compound	space group	measured	method	result
Na3Tl3PbCl8	R-3m, #166	-	r2SCAN+rVV10	nearest-neighbour bond length d(Na–Cl) 2.81 Å; nearest-neighbour bond length d(Pb–Cl) 2.88 Å; nearest-neighbour bond length d(Tl–Cl) 3.18 Å
anorpiment (As2S3)	P-1, #2	As2S3 (amorphous): longitudinal speed of sound = 2.6 km/s (298 K), transverse speed of sound = 1.49 km/s (290 K), Debye temperature = 171 K (from elastic constants, sound velocities)	r2SCAN+rVV10	Pugh's ratio B/G 2.77; longitudinal sound velocity 2.83 km s⁻¹; shear sound velocity 1.40 km s⁻¹; mean acoustic wave velocity 1.57 km s⁻¹; Debye temperature (Θ_D) 160 K; κ_min 0.37 W/mK
RuMo2Se4	P-1, #2	-	r²SCAN	second-order elastic constant C44 17.7 GPa; second-order elastic constant C55 20.2 GPa; second-order elastic constant C66 21.3 GPa; second-order elastic constant C14 1.8 GPa; second-order elastic constant C15 2.0 GPa; second-order elastic constant C16 -2.0 GPa
CaZn5	Pnma	-	r²SCAN	cell volume per atom 18 Å3/atom
RbHfTiN3	Cmcm	-	r²SCAN	average QTAIM charge of Rb 0.73 e; average QTAIM charge of Hf 2.33 e; average QTAIM charge of Ti 2.03 e; average QTAIM charge of N -1.70 e
C10H8I2N2Zn	C2/c, #15	-	HSE06	calculated smallest valence-to-conduction band separation at the same k-point 3.37 eV; calculated band gap with SOC 3.14 eV; calculated SOC-corrected minimum direct gap 3.14 eV
NiHCl4	P-1, #2	-	r2SCAN+U+rVV10	nearest-neighbour bond length d(H–Cl) 1.30 Å; d_NN(Cl–Cl) 2.11 Å; nearest-neighbour bond length d(Ni–Cl) 2.32 Å
Nb3Mn	Immm, #71	-	r²SCAN	shear modulus G 46.8 GPa; elastic modulus 125 GPa; Poisson's ratio ν 0.33; calculated density 8.21 g/cm^3; K 125 GPa; universal elastic anisotropy (A_U) 0.35
HfZr2In	P4/mmm	-	r²SCAN	Fermi-level DOS including spin-orbit effects 0.93 per eV per atom
double perovskite Ba2MgReO6	-	-	r²SCAN	calculated density 7.31 g/cm^3
MnAu2Zn2	C2/m, #12	-	r²SCAN	Mn spin moment magnitude (with SOC) 4.12 μB
Ba2Au3In4Ge	P-4m2, #115	-	r²SCAN	DOS at E_F 0.54 per eV per atom
La2Ni8RhAl	Cmmm, #65	-	r²SCAN	average Bader volume per La atom 19.4 Å3; average Bader volume per Ni atom 13.9 Å3; average Bader volume per Rh atom 17.4 Å3; average Bader volume per Al atom 8.8 Å3
GaNb4Te6Se2	Imm2, #44	-	r2SCAN+rVV10	average Bader volume per Ga atom 17.7 Å3; average Bader volume per Nb atom 15.5 Å3; average Bader volume per Te atom 33.6 Å3; average Bader volume per Se atom 28.5 Å3
TiTaMnRu	F-43m, #216	-	r²SCAN	occupation n_4d per Ru atom 7.3; centroid of the occupied Ru 4d PDOS (E_F = 0) -3.46 eV
MnCoPt2	P4/mmm, #123	-	r²SCAN	average QTAIM charge of Mn 1.01 e; average QTAIM charge of Co 0.53 e; average QTAIM charge of Pt -0.77 e
Ca6TiO8	Fm-3m, #225	-	r2SCAN shifted to the HSE06 gap	direct absorption onset at α = 10 μm⁻¹ 5.45 eV; α_dir(589 nm) 0.00 per μm; ideal solar cell efficiency η (thickness L = 0.5 μm, direct absorption) 0.0 %
SrPd2Bi2	P2_1/m, #11	-	r2SCAN+rVV10	cell volume per atom 25 Å3/atom
Nb12ZnGa3	Pmmm, #47	-	r²SCAN	d_NN(Nb–Nb) 2.55 Å; nearest-neighbour bond length d(Nb–Ga) 2.87 Å; nearest-neighbour bond length d(Nb–Zn) 2.88 Å
AlCrSe3	Pnma, #62	-	r²SCAN	mean Cr spin moment together with the spin it induces in its surroundings 3 μB
NaBa3Si23	Pm-3n, #223	-	r²SCAN	occupation n_5p per Ba atom 6.0; centroid of the occupied Ba 5p PDOS (E_F = 0) -14.60 eV; occupation n_3p per Si atom 3.0; centroid of the occupied Si 3p PDOS (E_F = 0) -4.62 eV
Ac2ReO5	I4/m, #87	-	r²SCAN	cell volume per atom 16 Å3/atom
K2PdBr4	P4/mmm, #123	volume = 33.79 Å³/atom (diffraction)	r2SCAN+rVV10	cell volume per atom 33 Å3/atom
Sc2Mg3Al2	Cmmm	-	r²SCAN	average Bader volume per Sc atom 14.4 Å3; average Bader volume per Mg atom 21.3 Å3; average Bader volume per Al atom 27.5 Å3
BaSr3Pt2	C2/m	-	r2SCAN+rVV10	average QTAIM charge of Ba 0.97 e; average QTAIM charge of Sr 0.99 e; average QTAIM charge of Pt -1.97 e
La2Cu4AuGe3	P-4m2, #115	-	r²SCAN	reflectivity (450 nm) 47 %; reflectivity (550 nm) 47 %; reflectivity (633 nm) 52 %; reflectivity (650 nm) 54 %
Zr2Ta2Rh	I4/mmm, #139	-	r²SCAN	cell volume per atom 19 Å3/atom
W2Co3Rh3	Pm, #6	-	r²SCAN	net magnetization 0.0 μB/atom
ScNb2Ga4	I4/mmm, #139	-	r²SCAN	wavelength of the dip in reflectivity 610 nm; dip reflectivity R_dip 43 %
Ba4Lu6O13	Iba2	-	r²SCAN	formation energy -3.4 eV atom⁻¹
CsHgGa2I8	P-3, #147	-	r2SCAN+rVV10	formation energy -0.7 eV atom⁻¹
Rh2PtIn	I4/mmm, #139	-	r²SCAN	bandwidth of hyperbolic dispersion 0.00 eV; mean imaginary part of the interband dielectric function from 800 to 2500 nm 53